{"formula": "tantalum phosphide (TaP)", "sg": "#194", "case": "pressure: 2.5 GPa", "xc": "MACE-MPA-0 (machine-learned potential)", "remark": "without LO-TO splitting", "ω_max(Γ) [cm⁻¹]": 390, "expt.": "TaP (non-centrosymmetric body-centred tetragonal (NbAs type), I41md) at ambient pressure: highest zone-centre phonon = 410.9 cm⁻¹ (single crystal, 300 K, polarized micro-Raman)"}
{"formula": "TeMoO6", "sg": "P4/mmm", "case": "on the lattice of WMoO6", "xc": "DFT-PBE", "average nearest-neighbor distance [Å]": 1.909, "average nearest-neighbor distance at the 6-coordinate Te site [Å]": 1.918}
{"formula": "Mo2W2Se5Te3", "sg": "P3m1", "xc": "rev-vdW-DF2", "heat of formation [eV per atom]": -0.41}
{"formula": "Hg3Sb2", "sg": "#224", "xc": "DFT-PBE", "heat of formation [eV per atom]": 0.17}
{"formula": "paraelectric lithium tantalate", "case": "+4.5% (0001) biaxial strain", "xc": "HSE06@PBE", "calculated band gap [eV]": 4.84, "expt.": "unstrained LiTaO3 (R3c): band gap = 4.7 eV"}
{"formula": "ordered In0.75Ga0.25Sb", "sg": "#215", "xc": "DFT (LDA)", "mean atomic volume [A^3/atom]": 32.2}
{"formula": "ZnTlInO4", "sg": "R3m", "xc": "SevenNet-l3i5+D3(BJ) (machine-learned potential)", "mean atomic volume [A^3/atom]": 13.9}
{"formula": "2H-copper indium oxide", "sg": "#194", "case": "-3.6% (0001) biaxial strain", "xc": "MACE-MPA-0 (machine-learned potential)", "wavenumber of the lowest-lying optical phonon at the Brillouin zone centre (negative if imaginary) [cm⁻¹]": 37.88}
{"formula": "HfTi2C3", "sg": "#164", "xc": "WC", "heat of formation [eV per atom]": -0.97}
{"formula": "TaWO4", "sg": "Cmmm", "xc": "PET-MAD-S 1.6 (machine-learned potential)", "wavenumber of the lowest-lying optical phonon at the Brillouin zone centre (negative if imaginary) [cm⁻¹]": 118.4}
{"formula": "Re2SeTe3", "sg": "P3m1", "xc": "DFT-PBE", "remark": "doubtful", "magnetic moment per atom [μB/atom]": 0.23}
{"formula": "BaCaRu2O6", "sg": "#44", "xc": "DFT (LDA)", "remark": "doubtful: it includes the strain energy of another functional's geometry", "heat of formation [eV per atom]": -2.29}
{"formula": "WZ aluminum arsenide", "xc": "PBE+D3(BJ)", "θ_D^el [K]": 382.5, "expt.": "AlAs (cubic, F-43m): Debye temperature = 417 K (300 K)"}
{"formula": "ScCuOSe", "sg": "Pmm2", "xc": "MACE-MPA-0 (machine-learned potential)", "mean atomic volume [A^3/atom]": 16.2}
{"formula": "nickel (Ni)", "sg": "#225", "xc": "DFT-PBEsol", "cell length a [Å]": 3.463, "density ρ [g/cm3]": 9.383, "average nearest-neighbor distance [Å]": 2.449, "expt.": "a = 3.524 Å (cubic), density = 8.89 g/cm³ (fcc)"}
{"formula": "ordered Ge0.5Si0.5O2", "sg": "#4", "case": "pressure: 3 GPa", "xc": "DFT-PBEsol", "electron effective mass [m_0]": 0.51}
{"formula": "Li5MoNAs2", "sg": "P4/mmm", "xc": "DFT-r2SCAN", "mean density of states in a window of roughly ±0.2 eV centred on E_F [states/eV per atom]": 0.328}
{"formula": "ordered PbTe0.25Se0.75", "sg": "#221", "case": "uniaxial strain ∥ [111]: -3.6%", "xc": "optB86b-vdW", "remark": "without LO-TO splitting", "ω_max(Γ) [cm⁻¹]": 112}
{"formula": "RuAsP", "sg": "#31", "xc": "DFT-PBE", "heat of formation [eV per atom]": -0.49}
{"formula": "CdHg5Te6", "sg": "#157", "xc": "MACE-MPA-0 (machine-learned potential)", "heat of formation [eV per atom]": -0.24}
{"formula": "In4Te2SeS", "sg": "#156", "xc": "SevenNet-l3i5+D3(BJ) (machine-learned potential)", "elastic stiffness constant C44 [GPa]": 7.26, "VRH Poisson's ratio": 0.340}
{"formula": "Zr3S", "sg": "#167", "xc": "DFT-PBE", "Fermi-level density of states [states/eV per atom]": 0.573}
{"formula": "BeZnSTe", "sg": "#8", "case": "+1.6% (001) biaxial strain", "xc": "HSE06@PBE", "calculated band gap [eV]": 2.64}
{"formula": "A15 Ta3Si", "sg": "Pm-3n", "case": "+3% uniaxial strain along [110]", "xc": "DFT-PBEsol", "mean density of states in a window of roughly ±0.2 eV centred on E_F [states/eV per atom]": 1.069}
{"formula": "Nb2MoGeSi5", "sg": "#8", "xc": "PET-OMat-S (machine-learned potential)", "heat of formation [eV per atom]": -0.40}
{"formula": "PdPt5Ge3", "sg": "#38", "case": "+1.8% shear deformation between [100] and [001]", "xc": "PET-OMAD-S (machine-learned potential)", "strain energy per atom [meV atom⁻¹]": 1.002, "τ [GPa]": 1.183}
{"formula": "CaSnO2", "sg": "#160", "xc": "DFT-PBE", "wavenumber of the lowest-lying optical phonon at the Brillouin zone centre (negative if imaginary) [cm⁻¹]": 127.3, "one-third of the trace of the high-frequency dielectric tensor": 6.159}
{"formula": "Sn3GeTe4", "case": "sheet", "xc": "r²SCAN+rVV10", "remark": "doubtful", "EA [eV]": 3.82}
{"formula": "lithium thiophosphate (Li3PS4)", "sg": "#121", "xc": "DFT-PBEsol", "cell length a [Å]": 5.547, "c [Å]": 9.959, "density ρ [g/cm3]": 1.952, "average nearest-neighbor distance [Å]": 2.194, "smallest first-neighbour distance of phosphorus [Å]": 2.054, "distance from phosphorus to the furthest atom in its first coordination sphere [Å]": 2.054}
{"formula": "ordered K0.5Na0.5F", "sg": "#166", "xc": "DFT-PBE", "density ρ [g/cm3]": 2.558, "average nearest-neighbor distance [Å]": 2.484, "cell length a [Å]": 3.565, "c [Å]": 17.72, "average nearest-neighbor distance at the 6-coordinate K site [Å]": 2.642}
{"formula": "CoNiAl2", "sg": "Pmmm", "xc": "DFT-PBE", "density ρ [g/cm3]": 5.986, "average nearest-neighbor distance [Å]": 2.484}
{"formula": "SnTiO2Te", "sg": "#25", "xc": "DFT (LDA)", "density ρ [g/cm3]": 5.679, "average nearest-neighbor distance [Å]": 2.183, "cell length a [Å]": 3.655, "b lattice parameter [Å]": 4.921, "average nearest-neighbor distance at the 4-coordinate Te site [Å]": 2.808}